DFT results

mBEEF predicts that YMnSi (P4/nmm) has an atomic volume of 18 A^3/atom.

r2SCAN gives FeCo3Ni2 (P2/m) an atomic volume of 11 A^3/atom.

WC gives hcp Ti an atomic volume of 17 A^3/atom. In the lab, it shows a volume of 17.66 Å³/atom (diffraction).

HSE06 gives Ta5Mo (P2/m) an atomic volume of 18 A^3/atom.

GAM gives ordered SnS0.2Se0.8 (C2/m) an atomic volume of 30 A^3/atom.

PET-MAD-S 1.6+D3(BJ) (machine-learned potential) predicts that ZnMoN2 (P63/mmc) has an atomic volume of 10 A^3/atom.

r2SCAN gives Y2AgAu3In2 (P-4m2) an atomic volume of 21 A^3/atom.

r²SCAN+D3(BJ) predicts that ordered Rb0.5K0.5LiSe (P4mm) (+1.5% (110) biaxial strain) has an atomic volume of 25 A^3/atom.

r²SCAN0+SOC predicts that Rb2PoBr6 (I4/m) has an atomic volume of 37 A^3/atom.

PBEsol predicts that AuIn2 (P4/nmm) has an atomic volume of 22 A^3/atom. Experiment gives AuIn2 (Fm-3m) a volume of 22.91 Å³/atom (diffraction).

LDA gives BaAu (P63/mmc) an atomic volume of 32 A^3/atom. In experiments on BaAu (Pnma), the volume is 32.83 Å³/atom (diffraction).

HSE06+D3 predicts that AgAlP2Se5S (P1) has an atomic volume of 23 A^3/atom.

PBEsol predicts that AlB2N3 (Imm2) ([010] axis strained uniaxially by -1%) has an atomic volume of 7 A^3/atom.

PET-OMat-S (machine-learned potential) gives ordered Ba0.5Ca0.5ZnGe (Imm2) an atomic volume of 26 A^3/atom.

HSE06 predicts that Lu4SnC2Bi (P-6m2) has an atomic volume of 21 A^3/atom.

vdW-DF2 predicts that ordered CaHg0.5Zn0.5S2 (R3m) has an atomic volume of 29 A^3/atom.